compound & symmetry & case & theory & remark & result & experiment \\
\hline
intermetallic TaNb2Au6Pb3 & Cmmm & on the lattice of TaNb2Au6Ga3 & DFT-LDA & - & mean density of states in a window of roughly ±0.4 eV centred on E_F 0.485 states/eV per atom & - \\
intermetallic Mg6TiNb2Pb3 & C2/m & - & r2SCAN meta-GGA & - & mean density of states in a window of roughly ±0.4 eV centred on E_F 0.574 states/eV per atom; ω_max(Γ) of the simulation cell 294.7 cm-1; energy of mixing ΔE_mix (reference states: Mg2TiPb and Mg2NbPb, both in space group P4/mmm) -1.897 meV per atom & - \\
FeRu3Si4 & Im-3m & - & r2SCAN meta-GGA & doubtful: the average over energy may be far from the value at the Fermi level itself, and can even change the other way & mean density of states in a window of roughly ±0.4 eV centred on E_F 0.192 states/eV per atom & - \\
intermetallic NiAuSn4 & P4/mmm & - & HISS & - & mean density of states in a window of roughly ±0.4 eV centred on E_F 0.337 states/eV per atom & - \\
intermetallic TiCo2Sn & I4/mmm & - & DFT-LDA & - & mean density of states in a window of roughly ±0.4 eV centred on E_F 0.832 states/eV per atom; spin polarization around the Fermi energy -14.80 %; largest local spin magnetic moment μ_spin 0.760 μB & TiCo2Sn (Fm-3m): ordered moment = 1.03 μB (for Co, Moment per Co) \\
TaNbCo6Al4 & I4/mmm & - & optB88-vdW & - & mean density of states in a window of roughly ±0.4 eV centred on E_F 0.598 states/eV per atom; energy of mixing ΔE_mix (reference states: NbCo3Al2 and TaCo3Al2, both in space group P4/mmm) -0.118 meV per atom & - \\
Pt & Fm-3m & - & HSE06 hybrid DFT & - & mean density of states in a window of roughly ±0.4 eV centred on E_F 1.234 states/eV per atom & - \\
Pd3Pt2AuIn6 & Immm & - & DFT-LDA & - & mean density of states in a window of roughly ±0.4 eV centred on E_F 0.321 states/eV per atom & - \\
niobium sulfide NbS2 & C2/m & - & TASK & - & mean density of states in a window of roughly ±0.4 eV centred on E_F 0.497 states/eV per atom & - \\
intermetallic Ta2W2Ru & P-1 & - & DFT (PBEsol) & - & mean density of states in a window of roughly ±0.4 eV centred on E_F 0.727 states/eV per atom & - \\
intermetallic Hf2Nb2Zn & I4/mmm & - & BEEF-vdW & - & mean density of states in a window of roughly ±0.4 eV centred on E_F 0.999 states/eV per atom & - \\
niobium rhodium tin antimonide Nb4Rh4Sn3Sb & P-43m & +1% biaxial strain in the (111) plane, other dimensions held & optB88-vdW & - & mean density of states in a window of roughly ±0.4 eV centred on E_F 0.937 states/eV per atom & - \\
zirconium titanium hafnium nitride Zr4TiHfN6 & P3m1 & - & DFT (PBEsol) & - & mean density of states in a window of roughly ±0.4 eV centred on E_F 0.323 states/eV per atom; G_Hill 164.1 GPa; VRH Young's modulus 410.1 GPa; elastic tensor component C11 478.8 GPa; elastic tensor component C12 151.9 GPa; elastic tensor component C13 185.3 GPa & - \\
tantalum niobium nitride TaNb2N3 & P31m & on the lattice of TaW2N3 & HSE06 hybrid DFT & - & mean density of states in a window of roughly ±0.4 eV centred on E_F 0.207 states/eV per atom & - \\
Sn2Ge3Se6 & C2 & - & rVV10 & - & mean density of states in a window of roughly ±0.4 eV centred on E_F 0.347 states/eV per atom & - \\
intermetallic Cu2Co2PtNi & P4/mmm & - & HSE06 hybrid DFT & - & mean density of states in a window of roughly ±0.4 eV centred on E_F 0.349 states/eV per atom; spin polarization around the Fermi energy -34.38 %; largest local spin magnetic moment μ_spin 2.346 μB & - \\